| Crystal | Symmetry | experiment | Theory | Volume [A^3/atom] |
|---|---|---|---|---|
| F4 Fe1 Tl1 | #123 | - | r2SCAN+U | 16 |
| ZnWO4 (zinc tungsten oxide) | #13 | volume = 11.07 Å³/atom (293 K, diffraction) | r2SCAN | 11 |
| CuSe2O5 | C2/c | volume = 13.97 Å³/atom (292 K, diffraction) | r2SCAN | 14 |
| Bi1 Li2 Rh1 | #216 | - | r2SCAN | 16 |
| Na2Ag2Ge | Fdd2 | - | r2SCAN | 23 |
| Al3 Mn8 Nb3 Zn2 | #139 | - | r2SCAN | 15 |
| B2 Li2 S5 | #63 | volume = 19.45 Å³/atom (diffraction) | PBEsol | 19 |
| kyawthuite (bismuth antimonate) | - | volume = 12.86 Å³/atom (293 K, diffraction) | r2SCANh | 13 |
| H3 P1 S1 | #2 | - | r2SCAN+D4 | 15 |
| RbNaCu2O4 | P21/m | - | r2SCAN+rVV10 | 16 |
| TiH | Ibam | - | r2SCAN | 10 |
| Ca6 Hg2 Mg1 | #189 | - | r2SCAN | 33 |
| KSn3As3 | Pnma | - | r2SCAN+rVV10 | 29 |
| B2 Ir3 Th1 | #191 | volume = 13.84 Å³/atom (diffraction) | PBEsol | 14 |
| ordered K0.5Na0.5MnO2 | #6 | - | r2SCAN+U+rVV10 | 12 |
| CsZn2(BO3)F2 (cesium zinc borate fluoride) | #155 | - | r2SCAN+rVV10 | 16 |
| C2 Gd6 O5 | #12 | - | PBE | 17 |
| rock-salt thulium monophosphide | - | - | PBE | 22 |
| Cd1 Cl4 I2 Tc1 | #2 | - | r2SCAN+rVV10 | 27 |
| Ba1 Fe8 La1 | #123 | - | r2SCAN | 18 |
| Na3Ag2Au7 | R-3m | - | r2SCAN | 20 |
| Ba1 Ca4 In1 Mg4 | #83 | - | PBE | 32 |
| Al1 Ni2 Si3 | #224 | - | r2SCAN | 13 |
| delafossite silver nickel oxide | #166 | volume = 11.45 Å³/atom (diffraction) | PBE | 12 |